DFT results

According to HISS+SOC, TiZrSnSe₆ (space group R3, No. 146) (same cell size and shape as HfZrSnSe₆) has a theoretical Eg^dir of 1.274 eV. According to r²SCAN+D4, MgO (space group P3m1, No. 156) (strained +3.6% in shear between [11̄00] and [112̄0]) has a theoretical Eg^dir of 4.278 eV. As measured, unstrained MgO (magnesia, Fm-3m) has a band gap of 7.8 eV. At the PBEsol level, BNbO4 (space group F-43m) shows a theoretical Eg^dir of 4.739 eV. At the AM05 level, K₃AlP₂ (space group Ibam, No. 72) (+2.4% equibiaxial strain in (001), other strain components zero) shows a theoretical Eg^dir of 0.797 eV. According to revTPSS, ordered Cd₀.₂₅Zn₀.₇₅O (space group P4̄m2, No. 115) has a theoretical Eg^dir of 0.170 eV. Measurements on Cd0.25Zn0.75O (alloy, P63mc) find a band gap of 2.46 eV (film, near-band-edge luminescence). According to DSH, InGaPoSe₂ (space group Cc, No. 9) has a theoretical Eg^dir of 2.165 eV. At the HSE06 level, Rb₂Li₂SeTe (space group P4mm, No. 99) shows a theoretical Eg^dir of 3.109 eV. According to HSE12, monoclinic Ga2S3 (space group Cc) has a theoretical Eg^dir of 3.345 eV. Experiment gives Ga2S3 (Cc) a band gap of 3.2 eV. At the HSE06 level, scheelite-type YVO₄ ((100)-plane biaxial strain: -2%) shows a theoretical Eg^dir of 4.321 eV. Experiment gives unstrained YVO4 (zircon, I41/amd) a band gap of 3.8 eV (single crystal, optical absorption and reflectance). According to r2SCAN, K₂LiScI₂Br₄ (space group I4/m, No. 87) ((110)-plane biaxial strain: +1.5%) has a theoretical Eg^dir of 3.252 eV. At the DD-RSH-CAM level, KBeN (space group Cmce) shows a theoretical Eg^dir of 3.499 eV. At the evGW@r²SCAN level, m-HfO₂ (strained +2.25% in shear between [001] and [010]) shows a theoretical Eg^dir of 6.520 eV. When unstrained HfO2 (monoclinic, P21/c) is measured, the smallest direct gap is 5.61 eV (powder, 300 K, diffuse reflectance). According to r2SCAN, Sr₂Zn₃CdO₆ (space group C2, No. 5) (same cell size and shape as Ba₂Zn₃CdO₆) has a theoretical Eg^dir of 1.300 eV. According to HSE06, Al₃P₂As (space group P6₃mc, No. 186) has a theoretical Eg^dir of 2.831 eV and an orientationally averaged effective hole mass (harmonic average) of 0.361 m0. At the r2SCAN level, wurtzite MgSe (space group P63mc) (+2% biaxial strain in the (0001) plane) shows a theoretical Eg^dir of 3.108 eV. When unstrained MgSe (zinc blende, F-43m) is measured, the band gap is 4.05 eV (300 K). According to HISS+SOC, Mg₂HgZn₂S₅ (space group I4̄m2, No. 119) (under 1.5 GPa pressure) has a theoretical Eg^dir of 3.088 eV.